First-principles data

Within r2SCAN, Bi13O20 in I23 is found to have a cell volume per atom of 16.7 Å³ per atom. When it is measured, the volume is 16.32 Å³/atom (diffraction).